First-principles data

Within DD-r²SCANH, spinel trihafnium tetranitride is found to have a theoretical band gap of 2.0 eV. As measured, Hf3N4 (I-43d) has a band gap of 1.8 eV (at an unstated temperature, by x-ray absorption and emission).

Al1 H1 Sn1 Sr1 (#156) was studied in DFT (PBEsol), where its electron effective mass equals 0.22 electron masses.

Ca2 Mg1 Rh3 (#166) was studied in rVV10, where its formation energy equals -0.5 eV per atom.

Within DFT-LDA, VReS3Se (P3m1) is found to have a density of states within about 0.2 eV of the Fermi level of 0.842 states/eV per atom.

AgIn3P2Te2 (P-4m2) was studied in PET-MAD-S 1.6 (machine-learned potential), where its formation energy equals -0.4 eV per atom.

In1 S1 Sb3 Se2 Te3 (#8) was studied in rVV10, where its highest zone-centre vibration of the computed cell equals 192.3 cm⁻¹ and its energy of mixing from InSb3STe5 and InSb3SSe5 in the Cm structure equals -9.463 meV/atom.

Within HSE06 hybrid DFT, tetragonal rutile tin(IV) oxide (+1.5% biaxial strain in the (100) plane, other dimensions held) is found to have a theoretical band gap of 2.5 eV. In experiments on unstrained SnO2 (rutile, P42/mnm), the band gap is 3.54 eV (298 K, direct).

SrGaAlS4 (P4/nbm) was studied in CAM-B3LYP, where its volume equals 24 Å³ per atom.

Within r²SCAN-L, antifluorite dilithium oxide (+2.4% biaxial strain in the (110) plane, other dimensions held) (remark: doubtful: the result may have an error that comes from the set-up or the analysis) is found to have a theoretical band gap of 5.2 eV. Experiment gives unstrained Li2O (Fm-3m) an optical gap of 6.6 eV (optical absorption).

Within HSE06 hybrid DFT, SiSn (P63mc) (-1% biaxial strain in the (0001) plane) is found to have a theoretical band gap of 1.0 eV.

Within r²SCAN+rVV10, Ni1 Ru2 (#164) is found to have a formation energy of 0.2 eV per atom.

Pb1 S1 Se1 Sn1 (#160) (-2% biaxial strain in the (0001) plane) was studied in r2SCAN meta-GGA, where its lattice constant a equals 4.155 Å, its density equals 6.867 g/cm³ and its strain normal to the (0001) plane equals 2.032 %.

In4 N1 P3 (#38) was studied in r2SCAN meta-GGA (remark: without LO-TO splitting), where its highest zone-center phonon equals 451 cm⁻¹.

Within r2SCAN meta-GGA, Pt3 Si3 Ti2 Zr1 (#156) (+1% biaxial strain in the (0001) plane) is found to have a static dielectric constant of 21.

Ge1 Hg1 Li2 Te4 (#121) was studied in r2SCAN meta-GGA, where its hole mass (harmonic mean over directions) equals 0.297 m_e.

Within rVV10, platinum disulphide (#12) is found to have a volume of 20 Å³ per atom. Experimentally, PtS2 (P-3m1) has a volume of 18.26 Å³/atom (diffraction).